[r2SCAN] rock-salt niobium carbide: average volume per atom = 11.3 Å³ per atom; vs experiment: volume 11.16 Å³/atom (diffraction)
[r2SCAN+rVV10] tetragonal BaMgTe₂ (I4/mcm, #140): average volume per atom = 33.0 Å³ per atom
[r2SCAN+rVV10] tetragonal AgCl₂Cs (I-4m2, #119): average volume per atom = 29.7 Å³ per atom; vs experiment: AgCl2Cs (Cmcm): volume 29.84 Å³/atom (diffraction)
[r2SCAN] orthorhombic B₄MoTi (Pmmm, #47): average volume per atom = 8.6 Å³ per atom
[r2SCAN+rVV10] In3Se2Cl5 (R3): average volume per atom = 26.6 Å³ per atom
[r2SCAN] orthorhombic PtSrTl₂ (Cmcm, #63): average volume per atom = 25.8 Å³ per atom
[r2SCAN] Pb2(BF4)F3 (P31m): average volume per atom = 15.1 Å³ per atom
[r2SCAN] LiCaMg (Cmcm): average volume per atom = 28.0 Å³ per atom